DFT results

[LDA] HfSeTe (P3m1), sheet, 1-layer slab: vacuum work function = 5.02 eV
[rev-vdW-DF2] Au3Cu (P4/mmm), (110) surface, 6.1 Å film: vacuum work function = 5.36 eV
[LDA] rhombohedral bismuth(11-20) surface (R-3m), film 11.5 angstroms in thickness: vacuum work function = 4.28 eV [experiment: Bi (R-3m): work function 4.35 eV (polycrystal)]
[GGA-PBE] PdAu, (110) film, about 10 Å thick ({100} on the underlying cubic axes), with Pt for the outermost Au (remark: doubtful): vacuum work function = 5.43 eV
[GGA-PBEsol] Al2MnCu(110) surface (P4/mmm), film 5.9 angstroms in thickness: vacuum work function = 4.72 eV
[GGA-PBEsol] K2Au3(100) surface (Immm), film 9.7 angstroms in thickness (remark: doubtful): vacuum work function = 2.93 eV
[PBE+D3(BJ)] copper(II) oxide(101) surface (P42/mmc), film 5.0 angstroms in thickness: vacuum work function = 5.57 eV [experiment: CuO (C2/c): work function 5.34 eV (photoemission)]
[GGA-PBE] Zr2TiC3(001) surface (Immm), film 19.5 angstroms in thickness: vacuum work function = 3.13 eV
[r²SCAN] TiMoGe2(010) surface (P-6m2), film 4.5 angstroms in thickness: vacuum work function = 3.80 eV
[WC] orthorhombic iron diselenide(100) surface, film 16.5 angstroms in thickness: vacuum work function = 4.59 eV
[GGA-PBEsol] TaW2S6, sheet: vacuum work function = 5.79 eV
[PW91] AgAl(10-11) surface (R-3m), film 7.7 angstroms in thickness: vacuum work function = 3.91 eV
[optB88-vdW] zirconium ditelluride (P-3m1), sheet, 4-layer: vacuum work function = 5.11 eV
[LDA] CuPt-ordered In0.5Ga0.5Sb(11-20) surface, film 6.6 angstroms in thickness: vacuum work function = 4.83 eV
[GGA-PBEsol] TiNiSi2(100) surface (Pmmn), film 5.8 angstroms in thickness: vacuum work function = 4.60 eV
[r²SCAN] Cr2In(110) surface (I4/mmm), film 8.5 angstroms in thickness: vacuum work function = 4.73 eV
[GGA-PBEsol] tetragonal tungsten disilicide(001) surface, film 7.8 angstroms in thickness: vacuum work function = 4.57 eV [experiment: WSi2 (I4/mmm): work function 4.62 eV]
[WC] ScInN2 (R-3m), (10-10) surface, 5.6 Å film: vacuum work function = 4.46 eV
[LDA] LaNi2P2(100) surface (I4/mmm), film 4.0 angstroms in thickness: vacuum work function = 3.77 eV
[GGA-PBE] bcc thallium metal(111) surface, film 12.6 angstroms in thickness: vacuum work function = 3.62 eV [experiment: Tl (β, Im-3m): work function 3.78 eV (polycrystal, 533 K, photoemission)]
[r²SCAN] TiPtSeS2Te, sheet (remark: doubtful): vacuum work function = 4.61 eV
[PBE+rVV10L] B2 iron monoaluminide(110) surface, film 10.2 angstroms in thickness: vacuum work function = 4.63 eV
[GGA-PBEsol] CuAl7(110) surface (Pmmm), film 4.6 angstroms in thickness: vacuum work function = 4.28 eV
[r²SCAN] NbCoTe2 (P21/c), sheet, 2 layers: vacuum work function = 4.54 eV
[GGA-PBE] hcp scandium(10-10) surface (P63/mmc), film 17.2 angstroms in thickness: vacuum work function = 3.52 eV [experiment: Sc (P63/mmc): work function 3.5 eV]
[WC] MoReS4 (Pm), sheet, 1 layer: vacuum work function = 4.61 eV
[LDA] PdNiSi2(010) surface (Pmc21), film 5.9 angstroms in thickness: vacuum work function = 4.59 eV
[rVV10] MnFePBr (Pmm2), sheet, 2-layer (remark: doubtful): vacuum work function = 5.26 eV
[LDA] CaCo2As2 (I4/mmm), (100) surface, 8.0 Å film: vacuum work function = 4.48 eV
[GGA-PBEsol] Li3Cd (Fm-3m), (110) surface, 7.0 Å film: vacuum work function = 3.49 eV
[LDA] Ga (Cmce), (010) surface, 11.5 Å film: vacuum work function = 4.60 eV [experiment: Ga (α-Ga, Cmce): work function 4.35 eV]
[LDA] HfSnTeSSe2, sheet (remark: doubtful): vacuum work function = 5.85 eV